{"compound": "KGaSnSe₄", "space_group": "I222", "system": "geometry optimized at the r²SCAN+rVV10 level", "method": "DD-r2SCANH with spin-orbit coupling", "theoretical least direct gap [eV]": 3.21, "experimental value": "KGaSnSe4 (γ, cubic, Pa-3): band gap = 2.1 eV"}
{"compound": "TaCl₃ (tantalum trichloride)", "space_group": "C2/m", "method": "BEEF-vdW", "volume [Å³ per atom]": 25.2, "experimental value": "TaCl3 (Fd-3m): volume = 41.17 Å³/atom (diffraction)"}
{"compound": "BaMgF4", "space_group": "Cmc21", "method": "r2SCAN meta-GGA", "remark": "of the electrons alone, at long wavelengths", "refractive index": 1.49, "birefringence": 0.0277, "experimental value": "refractive index = 1.448 (single crystal, at 644.025 nm, least principal value, 295 K)"}
{"compound": "BSb (boron antimonide)", "space_group": "F4̄3m", "method": "DFT (PBEsol)", "volume [Å³ per atom]": 17.8}
{"compound": "Cs₂PdSe₈", "space_group": "I4₁/acd", "method": "r2SCAN-L", "energy of formation [eV per atom]": -0.56}
{"compound": "wurtzite-stannite Cu₂CdSiS₄", "method": "LAK", "volume [Å³ per atom]": 20.0, "experimental value": "volume = 19.24 Å³/atom (diffraction)"}
{"compound": "BaHgSe₂", "space_group": "Pmc2₁", "method": "optB86b-vdW", "lattice constant a [Å]": 4.379, "lattice constant b [Å]": 14.904, "lattice constant c [Å]": 7.600, "experimental value": "a = 4.358, b = 14.881, c = 7.59 Å (153 K, diffraction, on the paper's own axes)"}
{"compound": "delta-hafnium nitride", "method": "optB88-vdW", "lattice constant a [Å]": 4.542, "experimental value": "a = 4.51 Å (cubic, powder)"}
{"compound": "TmAu₃", "space_group": "Pmmn", "method": "revTPSS", "volume [Å³ per atom]": 18.6, "experimental value": "volume = 18.83 Å³/atom (diffraction)"}
{"compound": "zircon erbium orthovanadate", "method": "PBE+U", "bulk modulus [GPa]": 133, "experimental value": "bulk modulus = 134 GPa (single crystal, single-crystal XRD in helium)"}
{"compound": "half-Heusler ZrCoSb", "space_group": "F-43m", "method": "PBE+U", "elastic constant C33 [GPa]": 267, "elastic constant C44 [GPa]": 68.0, "elastic constant C66 [GPa]": 68.0}
{"compound": "bcc chromium", "method": "vdW-DF-cx", "bulk modulus [GPa]": 226, "experimental value": "bulk modulus = 160.2 GPa"}
{"compound": "Nb3Se5Cl7", "space_group": "P21/m", "method": "r2SCAN meta-GGA", "cohesive energy [eV per atom]": 3.94}
{"compound": "low-barium disilicate", "method": "r2SCAN meta-GGA", "volume [Å³ per atom]": 15.1, "experimental value": "volume = 15.05 Å³/atom (diffraction)"}
{"compound": "rock-salt potassium chloride", "space_group": "Fm3̄m", "method": "DFT-LDA", "remark": "of the electrons alone, at long wavelengths", "refractive index": 1.58, "birefringence": 0.000, "experimental value": "refractive index = 1.49 (at 1064 nm)"}
{"compound": "RhSb3", "space_group": "Im-3", "method": "BEEF-vdW", "volume [Å³ per atom]": 26.4, "experimental value": "volume = 24.59 Å³/atom (diffraction)"}
{"compound": "chromium germanium carbide MAX phase", "method": "vdW-DF2", "elastic constant C33 [GPa]": 250, "elastic constant C44 [GPa]": 73.8, "elastic constant C66 [GPa]": 55.2}
{"compound": "B2 MgAg", "space_group": "Pm3̄m", "method": "BEEF-vdW", "elastic constant C33 [GPa]": 75.0, "elastic constant C44 [GPa]": 43.4, "elastic constant C66 [GPa]": 43.4, "experimental value": "C44 = 48 GPa (B2, single crystal, 298 K)"}
{"compound": "Ce₈Sb₂S₁₅", "space_group": "I4₁cd", "method": "DFT-LDA", "volume [Å³ per atom]": 22.2, "experimental value": "volume = 24.67 Å³/atom (293 K, diffraction)"}
{"compound": "rhombohedral LAO", "space_group": "R3̄c", "method": "revTPSS", "elastic constant C33 [GPa]": 394, "elastic constant C44 [GPa]": 122, "elastic constant C66 [GPa]": 103, "experimental value": "C33 = 411 GPa (Brillouin scattering and ultrasound), C44 = 121 GPa (Brillouin scattering and ultrasound), C66 = 93 GPa (Brillouin scattering and ultrasound)"}
{"compound": "FePS₃ (iron phosphorus trisulfide)", "space_group": "C2/m", "method": "DFT-LDA", "remark": "without LO-TO splitting", "top optical phonon [cm⁻¹]": 476, "experimental value": "highest zone-centre phonon = 579 cm⁻¹ (single crystal, 295 K, Raman)"}
{"compound": "Cs₂ZnGe₃Te₈", "space_group": "P2₁2₁2₁", "method": "SCAN", "energy of formation [eV per atom]": -0.45}
{"compound": "Pb₂NbO₂(SeO₃)₂Cl", "space_group": "P2₁", "method": "r2SCANh", "theoretical band gap [eV]": 3.51, "experimental value": "Pb2NbO2(SeO3)2Cl (monoclinic): band gap = 3.67 eV"}
{"compound": "langbeinite-type thallium cadmium sulfate", "method": "revPBE", "theoretical band gap [eV]": 3.74}
{"compound": "triclinic thallium antimony sulfide", "system": "geometry optimized at the r²SCAN+rVV10 level", "method": "an optimally tuned hybrid with spin-orbit coupling", "theoretical band gap [eV]": 1.90, "experimental value": "band gap = 1.56 eV (300 K, indirect, reflectivity)"}
{"compound": "Sr-åkermanite (strontium magnesium disilicate)", "space_group": "P4̄2₁m", "system": "using the r²SCAN-relaxed structure", "method": "mBJ", "theoretical least direct gap [eV]": 7.41}
{"compound": "RbAg₂SbS₄", "space_group": "P3₂21", "method": "DFT (PBEsol)", "volume [Å³ per atom]": 25.9, "experimental value": "volume = 26.49 Å³/atom (diffraction)"}
{"compound": "NaCl-type lithium iodide", "method": "r2SCAN0", "static permittivity": 19.1, "experimental value": "static permittivity = 16.85"}
{"compound": "Cs2Cd3Te4", "space_group": "Ibam", "method": "BLYP", "volume [Å³ per atom]": 44.7, "experimental value": "volume = 37.08 Å³/atom (diffraction)"}
{"compound": "BaLa₂ZnO₅", "space_group": "I4/mcm", "method": "DFT (PBE)", "volume [Å³ per atom]": 15.7, "experimental value": "volume = 15.37 Å³/atom (diffraction)"}
{"compound": "B2 TmZn", "method": "r2SCANh", "bulk modulus [GPa]": 73, "experimental value": "bulk modulus = 70.7 GPa (300 K)"}
{"compound": "Nb", "space_group": "Im-3m", "method": "HSEsol", "net moment [μB per atom]": 0.00}